Calculated properties

Task: estimate the PET-MAD-S 1.6 (machine-learned potential) result for WTiCSi [R3m].
Answer: Voigt–Reuss–Hill shear modulus 96.13 GPa, aggregate Young's modulus Y (VRH) 248.4 GPa, elastic tensor component C11 296.9 GPa, elastic tensor component C12 116.7 GPa, elastic tensor component C13 156.1 GPa and elastic tensor component C33 361.1 GPa

Q: What does LAK give for hafnium nickel silicide (HfNi2Si2) [I4/mmm, no. 139]?
A: The DOS within ~0.2 eV of EF is 0.496 states/eV per atom.

Task: estimate the GLLB-SC result for M'-yttrium tantalate (applied [100]–[010] shear of +1.2%).
Answer: computed energy gap 6.83 eV
Measurements on YTaO4 (P2/c) find an optical gap of 5.1 eV (at an unstated temperature, from absorption and luminescence, on a powder).

Task: estimate the PBEsol+DMFT result for intermetallic Co5Ir [P4/mmm, no. 123] ((001)-plane biaxial strain: -0.5%).
Answer: largest long-lived d-shell local moment in the paramagnetic state 0.821 μ_B, instantaneous d-shell moment (maximum over sites) 1.630 μ_B and quasiparticle mass enhancement factor m*/mb 2.093

Q: What does DFT (r2SCAN) give for CuPPtTe2 [Cmc21, no. 36] ((100)-plane biaxial strain: -1%)?
A: The first-shell Te bond distance (max.) is 2.723 Å and the perpendicular strain ε⊥ along the (100) normal is 0.882 %.

Q: What does DFT (r2SCAN) give for intermetallic Pt7In3 [C2/m, no. 12] (under uniaxial strain of -0.8% in the [010] direction)?
A: The unit-cell parameter a is 14.63 Å, the lattice parameter b is 4.049 Å, the unit-cell parameter c is 5.738 Å, the ρ is 17.18 g/cm³, the mean nearest-neighbour distance is 2.795 Å and the shortest In nearest-neighbour distance is 2.769 Å.

Q: What does HSE06+D3(BJ) give for C6H2I4 [P21/c]?
A: The computed energy gap is 3.47 eV.

Q: What does DFT-PBEsol give for iron cobalt palladium silicide (FeCoPd4Si10) [C2/m, no. 12]?
A: The ρ is 6.600 g/cm³, the mean nearest-neighbour distance is 2.454 Å, the unit-cell parameter a is 5.674 Å, the lattice parameter b is 14.88 Å, the unit-cell parameter c is 5.639 Å and the lattice parameter β (conventional cell) is 119.8 deg.

Q: What does WC give for Sr2PtZn3Ga4 [P-4m2]?
A: The mean atomic volume is 19.6 Å^3/atom.

Task: estimate the M06-HF result for C18H12Br4 [P-1, no. 2] ((001)-plane biaxial strain: -1.2%).
Answer: computed direct band gap 6.723 eV

Q: What does DFT-PBEsol give for CuO6SeSr2 [I4/m, no. 87]?
A: The formation energy per atom is -1.68 eV atom⁻¹.

Task: estimate the hybrid DFT (HSE06) result for intermetallic NbCo3NiAg [Cm, no. 8] (Cm configuration, 33% heteroatomic pairs) (remark: doubtful: it includes the strain energy of another functional's geometry).
Answer: energy relative to the R3m ordering -11.17 meV/atom

Task: estimate the SevenNet-0 (machine-learned potential) result for intermetallic La4Au3Li [Pmm2, no. 25].
Answer: mean atomic volume 28.4 Å^3/atom

Q: What does DFT-PBEsol give for iron germanide (Fe5Ge) [P4/mmm, no. 123] (remark: doubtful: it relaxed to a cell whose proportions differ from the given one's by over 8%)?
A: The K0 is 193 GPa.

Q: What does MVS give for Nd3FeSn [Pm-3m] (on the lattice of Sc3FeSn) (remark: doubtful)?
A: The magnetization M is 2.04 μB per atom.

Q: What does hybrid DFT (HSE06) give for ordered MgSnSb0.5P0.5As [P1, no. 1]?
A: The unit-cell parameter a is 6.145 Å, the lattice parameter b is 6.155 Å, the unit-cell parameter c is 12.01 Å, the ρ is 4.304 g/cm³ and the mean nearest-neighbour distance is 2.605 Å.